DFT results

crystal	space group	system	functional	remark	result	measured
Si2N2O	Cc	-	DFT-r2SCAN	-	calculated band gap 5.65 eV	-
Na2TeO4	I-42m	-	DFT-PBEsol	-	lowest optical phonon at the zone centre (negative if imaginary) 110.4 cm⁻¹; mean electronic relative permittivity 2.346; long-wavelength refractive index (mean over directions) 1.532; birefringence (extraordinary less ordinary index) 0.018	-
beta-GaS	-	-	r2SCAN+D3(BJ)	doubtful	lattice thermal conductivity along the c axis at 300 K 1.970 W/(m K)	thermal conductivity = 10 W/(m K) (single crystal, in the basal plane, 295 K, steady-state heat flow)
ZrGa<sub>2</sub>	P6/mmm	+3% [0001]/[11-20] shear strain	SOGGA	-	density of states within about 0.2 eV of the Fermi level 0.190 states/eV per atom; energy relative to the unstrained cell 4.533 meV/atom; shear stress 2.822 GPa	-
Mo4AuC2As	P-6m2	on the lattice of Ta4AuC2As	optB88-vdW	-	density of states within about 0.2 eV of the Fermi level 0.676 states/eV per atom	-
PtPdCoNi<sub>3</sub>	R3m	-	DFT-PBEsol	-	magnetic moment 0.73 μB per atom	-
V<sub>10</sub>CrMo	C2/m	-	MACE-MPA-0 (machine-learned potential)	-	shear modulus (Hill average) 42.35 GPa; Young's modulus (Hill average) 118.8 GPa; highest zone-centre vibration of the computed cell 295.0 cm⁻¹; energy of mixing from V5Cr and V5Mo in the Cmmm structure 6.654 meV/atom; Poisson's ratio (Hill average) 0.403; longitudinal speed of sound in a polycrystal 6.176 km/s	-
AgCuZnAl	F-43m	-	DFT (LDA)	-	density of states within about 0.2 eV of the Fermi level 0.174 states/eV per atom; mean Fermi velocity 14.67 10⁵ m/s	-
NbPd<sub>5</sub>Zn	P4/mmm	-	LDA (VWN)	-	calculated band gap 0.00 eV	-
In<sub>3</sub>GaAs<sub>4</sub>	P-4m2	ε<sub>biax</sub> = +1.5% in the (110) plane	AM05	without LO-TO splitting	highest zone-center phonon 236 cm⁻¹	-
Sr<sub>2</sub>Ca<sub>2</sub>AsS<sub>2</sub>Cl	Imm2	-	PET-MAD-S 1.6 (machine-learned potential)	-	formation energy -2.20 eV per atom	-
La<sub>2</sub>ZnTiO<sub>6</sub>	R-3	-	DFT-PBEsol	-	calculated band gap 3.04 eV	La2ZnTiO6 (P21/c): band gap = 3.9 eV (powder, diffuse reflectance)
SnIn<sub>4</sub>S<sub>7</sub>	P-3m1	lattice parameters set to SnIn<sub>4</sub>Se<sub>7</sub> values	DFT-HSE06	-	calculated band gap 0.57 eV	-
CsKH<sub>2</sub>	R3m	lattice parameters set to CsRbH<sub>2</sub> values	DFT-r2SCAN	-	static dielectric constant 9.1	-
Rb<sub>2</sub>MgGeTe<sub>4</sub>	I-42m	ε<sub>biax</sub> = -1.6% in the (100) plane	DFT-PBEsol	-	volume 33.2 Å³ per atom	-
Be<sub>2</sub>SnPbP<sub>4</sub>	I-4	-	SCAN0	-	calculated band gap 1.49 eV	-